Calculated properties

[DFT-PBE] tungsten molybdenum oxide W2MoO9 (Cmmm), +2.25% biaxial strain in the (001) plane, other dimensions held (remark: doubtful): E(ε) − E(0) = 19.61 meV/atom
[PW91] GeSSe, nanosheet, +2.4% uniaxial strain in its plane, at right angles to a shortest lattice vector, other dimensions held (remark: doubtful): ionisation energy = 5.80 eV
[r²SCAN+rVV10] Ag3Pd3Sn2 intermetallic (P-6m2): D(E) averaged from about 0.2 eV below to about 0.2 eV above EF = 0.410 states/eV per atom
[DFT-PBEsol] CoAgAl2 intermetallic (P4/mmm): cell volume per atom = 13.6 A^3/atom
[PET-OMat-S (machine-learned potential)] scandium nickel antimonide ScNiSb (F-43m), on the lattice of LuNiSb: bulk modulus B = 75 GPa
[AM05] α-GaN, -2% biaxial strain in the (0001) plane: cell volume per atom = 11.2 A^3/atom; vs experiment: unstrained GaN (P63mc): volume 11.52 Å³/atom (diffraction)
[PBE+D3(BJ)] sodium magnesium arsenide NaMgAs (P4/nmm), -1.2% biaxial strain in the (001) plane: E(ε) − E(0) = 1.570 meV/atom, mean in-plane stress σ∥ (positive = tensile) = -0.983 GPa
[WC] SnGeSiN4 (Cm) (remark: doubtful: it includes the strain energy of another functional's geometry): E_f = -0.20 eV per atom
[Tersoff (force field)] ordered Ge0.9Si0.1 (I-4m2) (remark: without LO-TO splitting): ω_max(Γ) = 432 cm-1
[HSE06@PBE] ordered CdSe0.5Te0.5 (R3m), +2% biaxial strain in the (0001) plane, other dimensions held: theoretical minimum vertical band gap = 0.745 eV
[LAK] Pd8Ge3Si (P-6m2) (remark: doubtful: it includes the strain energy of another functional's geometry): E_f = -0.29 eV per atom
[DFT-PBE] LaAgO2 (R-3m), at 10 GPa: theoretical minimum vertical band gap = 2.922 eV